Computed values

mBEEF predicts that ZrTiV₄ (space group F-43m) has a V/N of 15.4 Å3/atom.
HSE06 hybrid DFT predicts that YTaO₄ (space group I-4m2) has a V/N of 14.6 Å3/atom. Experiment gives YTaO4 (P2/c) a volume of 12.21 Å³/atom (diffraction).
LAK gives PbSiO₄ (space group C222₁) (remark: doubtful: it relaxed to a cell whose proportions differ from the given one's by over 8%) a V/N of 14.6 Å3/atom.
PET-MAD-S 1.6+D3(BJ) (machine-learned potential) gives InGaS3 (space group Cmc21) a V/N of 22.1 Å3/atom.
DFT-LDA predicts that BaSrSn (space group F-43m) has a V/N of 43.0 Å3/atom.
r2SCAN meta-GGA gives scheelite-type LaAsO₄ (under 1.5 GPa pressure) a V/N of 13.2 Å3/atom.
HSE06+D3 gives Hf₂ZrSSe₅ (space group Cm) ((001) plane strained biaxially by -2%) a V/N of 24.4 Å3/atom.
BEEF-vdW predicts that SrRhSb (space group P6₃/mmc) has a V/N of 27.4 Å3/atom.
PET-MAD-S 1.6 (machine-learned potential) gives ScTa₅ (space group P-62m) a V/N of 19.1 Å3/atom.
r2SCAN-L gives TaAgCu4 (space group F-43m) a V/N of 13.4 Å3/atom.
DFT (PBEsol) gives Ba₅Sb₂P₂ (space group Cc) a V/N of 35.3 Å3/atom.
HSE06 hybrid DFT predicts that antifluorite Li₂Po has a V/N of 24.8 Å3/atom.